DFT results

KNaMnF4 [Amm2, #38] by LDA -> net spin moment 0.0 μB per atom
RhCo [Imma] by RPBE -> net spin moment 1.1 μB per atom
AuCr2MnO4 [C2/m] by PBE -> net spin moment 1.3 μB per atom
FeCoPtNi [Pmmm] by r2SCAN -> net spin moment 1.5 μB per atom; vs measured: Fe0.25Co0.25Ni0.25Pt0.25 (alloy, Fm-3m): saturation moment per atom 1.464 μB (magnetization isotherm at 50 K)
α-Sr2CrO4 by WC -> net spin moment 0.3 μB per atom
MnCoPd2 [Pmmm, #47], constrained to the MnCoNi2 lattice by PBEsol -> net spin moment 0.0 μB per atom
Cu2FeSiTe4 [Fmm2], +1.6% biaxial strain in the (001) plane by PBE0 -> net spin moment 0.0 μB per atom
Ru2WVO8 [Cmmm, #65], constrained to the Hf2WVO8 lattice by PBEsol (remark: doubtful) -> net spin moment 0.0 μB per atom